DFT results

With PBEsol, we obtain for GdLiAl3 (#107) (with the lattice vectors of GdCuAl3) a density of states within about 0.2 eV of the Fermi energy of 0.289 states/eV per atom, an electron spin polarization in an energy window around EF of -20.69 % and a maximum atom-resolved spin moment of 6.844 μB.
Calculations on Mn2CoNi (#225) (at 6 gigapascals) with PBEsol yield an a-axis length of 5.656 Å, a density of 8.352 g/cm³, an average nearest-neighbor distance ⟨dNN⟩ of 2.449 Å and a ⟨dNN⟩ (Mn site, 8-fold coordination) of 2.449 Å.
With vdW-DF-cx, we obtain for NiAgCuIn (Pmmm) (on the lattice of PtAgCuIn) a density of states within about 0.2 eV of the Fermi energy of 0.536 states/eV per atom, an avg. Fermi velocity vF of 5.541 10⁵ m/s and a maximum atom-resolved spin moment of 0.000 μB.
With PBEsol, we obtain for TiO2 (titanium dioxide) (#62) ([100], [001] shear strain component = +0.75%) (remark: without LO-TO splitting) a highest Γ-point phonon frequency of 1002 cm⁻¹. Experimentally, unstrained TiO2 (rutile, P42/mnm) has a highest zone-centre phonon of 826 cm⁻¹ (B2g, highest Raman-active mode).
Calculations on tetragonal tungsten trioxide (#129) (-1% (001) biaxial strain) with PBE yield a V/N of 14.0 Å³ per atom. Experimentally, unstrained WO3 (P4/nmm) has a volume of 13.83 Å³/atom (diffraction).
With PBEsol, we obtain for IrRuNiAl3 (#156) a V/N of 12.8 Å³ per atom.
Calculations on La3Sc (#44) (uniaxial strain ε = +1.2% along [010]) with BLYP yield a V/N of 36.3 Å³ per atom.
Calculations on ZrWC2 (#187) (+1% (0001) biaxial strain) with PBEsol yield an εzz (z normal to the (0001) plane) of -0.354 %.
With PBE, we obtain for ScAl2N3 (#8) (uniaxial strain ε = +1.2% along [100]) an a-axis length of 11.90 Å, a b of 3.250 Å, a c of 7.635 Å, a density of 3.262 g/cm³, an average nearest-neighbor distance ⟨dNN⟩ of 1.934 Å and a minimum distance from Sc to its nearest neighbors of 2.027 Å.
Calculations on β-TiPt with r²SCAN+rVV10 yield a density of states within about 0.2 eV of the Fermi energy of 1.248 states/eV per atom and an avg. Fermi velocity vF of 4.267 10⁵ m/s.
With LDA, we obtain for Ga2B2N3P (#25) a hole effective mass mh* harmonically averaged over directions of 0.958 m0.
With PBEsol, we obtain for Ca3SnSe4 (#47) a ΔHf of -1.63 eV/atom.